Q: What does B3LYP give for La10OSe14 (space group I41/acd) (lattice parameters and atomic positions from r2SCAN+rVV10)?
A: The calculated least direct gap is 2.81 eV.

Task: estimate the hybrid DFT (HSE06) result for hexagonal InGaO3.
Answer: calculated least direct gap 3.53 eV
As measured, InGaO3 (β-Ga2O3 type, C2/m) has a band gap of 3.3 eV (approximate).

Q: What does MS2 give for BeAlSiO4(OH) (space group P21/c)?
A: The calculated least direct gap is 6.19 eV.

Task: estimate the DFT (PBEsol) result for MgAl2O4 spinel (space group Fd-3m).
Answer: calculated least direct gap 5.22 eV

Q: What does MS2 give for Co3Al2Si3O12 (space group Ia-3d)?
A: The calculated least direct gap is 2.78 eV.

Task: estimate the r²SCANh result for NaAl11O17 (sodium beta-alumina) (space group P63/mmc).
Answer: calculated least direct gap 6.37 eV
In experiments on NaAl11O17 (P63/mmc), the band gap is 6.0 eV (β-alumina).

Task: estimate the DD-RSH-CAM with spin-orbit coupling result for Rb2AgVS4 (space group Fddd) (on the r2SCAN+rVV10 structure).
Answer: calculated least direct gap 3.67 eV

Task: estimate the HSE06+D3 result for manganese germanium diphosphide chalcopyrite (remark: D3 may have made this false).
Answer: calculated least direct gap 2.33 eV

Task: estimate the HSE06 with spin-orbit coupling result for CaFe2O4-type strontium indate (structure from r2SCAN relaxation).
Answer: calculated least direct gap 3.52 eV
As measured, it has a band gap of 3.6 eV (tunnel structure).

Task: estimate the evGW0 result for Ba5In4Te4S7 (space group Imm2) (on the r2SCAN+rVV10 structure).
Answer: calculated least direct gap 2.71 eV
As measured, it has a band gap of 2.13 eV (optical absorption edge).

Q: What does HSEsol give for Sr(OH)2 (strontium hydroxide) (space group Pnma)?
A: The calculated least direct gap is 6.10 eV.

Q: What does revPBE give for beta-lithium gallate?
A: The calculated least direct gap is 3.22 eV.
In the lab, LiGaO2 (Pna21) shows an optical gap of 5.6 eV (at an unstated temperature, on a sample made by ion exchange).

Q: What does DFT (r2SCAN) give for spinel cobalt chromite (space group Fd-3m)?
A: The calculated least direct gap is 1.68 eV.
Experimentally, it has a band gap of 2.5 eV (single crystal, 10 K, optical conductivity onset from reflectivity).

Task: estimate the r²SCAN0 result for NdGaO3 (space group Pnma) (remark: 4f levels left out).
Answer: calculated least direct gap 7.18 eV
Experimentally, it has a smallest direct gap of 6.29 eV (generalized ellipsometry).

Q: What does PBE+D3 give for Tl2TeBr6 (space group P4/mnc) (remark: D3 may have made this false)?
A: The calculated least direct gap is 2.12 eV.
As measured, it has an optical gap of 2.06 eV (optical).

Task: estimate the PBE0 result for rock-salt NaCl (space group Fm-3m).
Answer: calculated least direct gap 7.18 eV
Experiment gives it a band gap of 8.75 eV (at an uncertain temperature).

Task: estimate the PBE0 result for NaCl-type samarium monotelluride (4f electrons treated as valence, r2SCAN+U geometry).
Answer: calculated least direct gap 1.76 eV
As measured, it has a band gap of 0.63 eV (cubic, 4f-5d transition).

Q: What does r²SCANh give for KSb (space group P21/c)?
A: The calculated least direct gap is 1.37 eV.
Experimentally, it has a band gap of 0.9 eV.

Q: What does B3LYP give for Ba2SmInSe5 (space group Cmc21) (remark: 4f levels left out)?
A: The calculated least direct gap is 2.32 eV.

Q: What does r²SCAN0 give for orthoferrite TbFeO3 (remark: 4f levels left out)?
A: The calculated least direct gap is 5.12 eV.

Q: What does PBE+D3 give for Aurivillius-phase strontium bismuth niobate (space group Cmc21)?
A: The calculated least direct gap is 2.50 eV.
Experiment gives it a band gap of 3.43 eV (orthorhombic).

Task: estimate the r²SCANh result for KTP-type potassium titanyl arsenate.
Answer: calculated least direct gap 4.60 eV
As measured, it has an optical gap of 3.22 eV (along b, polarized transmission).

Task: estimate the PBE0 result for Sr-åkermanite (Sr2MgSi2O7) (space group P-421m) (on the r2SCAN structure).
Answer: calculated least direct gap 7.36 eV

Task: estimate the PBE+D3 result for Er2CdS4 spinel (remark: 4f levels left out).
Answer: calculated least direct gap 1.11 eV
Experiment gives Er2CdS4 (Fd-3m) a band gap of 1.8 eV (spinel).